- WO3 [Pm-3m], +2% biaxial strain in the (110) plane: CHGNet 0.3.0 (machine-learned potential) mean atomic volume 14.8 Å3/atom [experiment: unstrained WO3 (P21/c): volume 13.24 Å³/atom (diffraction)]
- CuAsS2 [P-4m2]: DFT-PBEsol DOS near EF (about ±0.2 eV) 0.266 states/eV per atom, average band velocity magnitude at EF 6.059 10⁵ m/s
- Ta2O5 [C2/m, No. 12], (001) in-plane biaxial strain of -1%: SevenNet-l3i5 (machine-learned potential) strain energy Es 3.263 meV atom⁻¹, mean in-plane stress (negative in compression) -3.809 GPa
- InGaNAs [R3m]: revPBE DOS near EF (about ±0.2 eV) 0.278 states/eV per atom
- GeSb2S4 [R3m, No. 160]: rVV10 (remark: doubtful: the gap is so narrow that the bands may be inverted) direction-averaged hole mass mh (harmonic mean) 0.385 m_0
- Ba2HfS4 [I4/mmm, No. 139], (100) in-plane biaxial strain of +0.75%: DFT-PBE (remark: doubtful) minimum first-shell distance around Ba 3.114 Å
- tetragonal BaTiO3 [P4mm, No. 99], ε_[100] = -1%, uniaxial: DFT-PBEsol lowest q = 0 optical phonon frequency ν_opt (minus sign if imaginary) -121.2 1/cm
- Zn2HgS2Te [P3m1, No. 156]: DFT-PBEsol K0 58 GPa
- Mn2Fe5Ni [Amm2, No. 38]: revPBE calculated energy gap 0.00 eV
- HfZr2TiO8 [Cm], -2.4% uniaxial strain along [100]: DFT (r2SCAN) strain energy Es 2.836 meV atom⁻¹, uniaxial stress σ (positive in tension) -2.666 GPa
- NaSH [R3m]: PBE+D3(BJ) D_calc 1.901 g/cm³, ⟨dNN⟩ 1.755 Å, lattice constant a 4.400 Å, c lattice constant 8.758 Å, d_min(Na–any atom) 2.547 Å [experiment: NaSH (R-3m): density 1.79 g/cm³ (298 K)]
- ordered MgSe0.25Te0.75 [P-4m2, No. 115], (100) in-plane biaxial strain of +0.75%: HSE06@PBE calculated energy gap 2.91 eV
- ordered Ta0.5Nb0.5N [P-3m1, No. 164], P-3m1-type order, 12% pairs of dissimilar atoms: DFT-PBE (remark: doubtful: it includes the strain energy of another functional's geometry) energy per atom referenced to the P-3m1-ordered phase with 25% unlike pairs 1.455 meV atom⁻¹
- WAsI [P-6m2], at 2 GPa: PBE+D3(BJ) lattice constant a 3.327 Å, c lattice constant 12.63 Å, D_calc 10.58 g/cm³, ⟨dNN⟩ 2.665 Å, minimum first-shell distance around W 2.544 Å, longest center-to-vertex distance in the W coordination polyhedron 2.785 Å
- Mg2Co2Cd3 [P63/mmc, No. 194]: DFT-PBE lattice constant a 8.140 Å, c lattice constant 8.885 Å
- InSn2N [P63/mmc]: DFT-PBE enthalpy of formation 0.29 eV per atom
- ordered NiGe0.25Si0.75 [Pm, No. 6]: DFT (LDA) mean atomic volume 11.8 Å3/atom
- VW3 [Cmmm], -1% biaxial strain in the (001) plane: DFT-PBEsol lattice constant a 3.080 Å, b-axis length 4.391 Å, c lattice constant 8.799 Å, D_calc 16.81 g/cm³, ⟨dNN⟩ 2.647 Å, minimum first-shell distance around W 2.635 Å
- theophrastite (H2NiO2), (0001) in-plane biaxial strain of +1.5%: r2SCAN+rVV10 (remark: without LO-TO splitting) highest phonon wavenumber at q = 0 (without LO–TO splitting) 3746 1/cm [experiment: unstrained H2NiO2 (P-3m1): highest zone-centre phonon 3634 cm⁻¹ (powder, FTIR spectroscopy)]
- In2Ga4Se3S3, sheet, +1.5% uniaxial strain along a shortest lattice vector: DFT-PBEsol lattice constant a 3.794 Å, b-axis length 19.38 Å, ⟨dNN⟩ 2.406 Å, distance between the outermost atomic planes 4.940 Å, longest center-to-vertex distance in the Ga coordination polyhedron 2.602 Å, transverse in-plane strain ε_trans -0.381 %
- wurtzite CdSe [P63mc], +1.5% biaxial strain in the (0001) plane, other dimensions held: SevenNet-0+D3(BJ) (machine-learned potential) (remark: without LO-TO splitting) highest phonon wavenumber at q = 0 (without LO–TO splitting) 171 1/cm
- Fe3Ge2 [P-6m2]: DFT-PBEsol S-wave velocity of the polycrystalline material 3.114 km s⁻¹, Debye temperature (elastic) 440.4 K
- rhombohedral GeSe [R3m]: PET-OMAD-S (machine-learned potential) C44 39.73 GPa, ν_VRH 0.232, polycrystalline longitudinal sound velocity 3.637 km s⁻¹, S-wave velocity of the polycrystalline material 2.149 km s⁻¹, Debye temperature (elastic) 252.9 K
- LiH [Fm-3m], +3% uniaxial strain along [110], other dimensions held: DFT (LDA) lowest q = 0 optical phonon frequency ν_opt (minus sign if imaginary) 603.2 1/cm
- In5GaP5Sb [P3m1, No. 156]: DFT-PBEsol enthalpy of formation -0.16 eV per atom
- Cd6S5Se [P3m1]: PBEsol+D3 calculated min. direct gap 0.752 eV
- In3GaSe4 [P3m1], +2% biaxial strain in the (0001) plane, other dimensions held: PBEsol+D3(BJ) (remark: doubtful: the gap is so narrow that the bands may be crossed or inverted) calculated min. direct gap 0.092 eV
- NaAg2BN2 [I4/mmm]: PET-OMat-S (machine-learned potential) lowest q = 0 optical phonon frequency ν_opt (minus sign if imaginary) -59.70 1/cm
- ordered In0.75Al0.25N [P3m1, No. 156]: DFT (LDA) mean atomic volume 13.9 Å3/atom
- Pb3Sn2ZnS6 [P4mm], at 0.5 GPa: HSEsol calculated energy gap 0.53 eV
- MgSiN2 [R3m, No. 160]: DFT-PBE mean atomic volume 11.1 Å3/atom
- BaPbSn2O6 [P4/mmm, No. 123]: DFT-PBEsol electron effective mass m* 0.23 m_0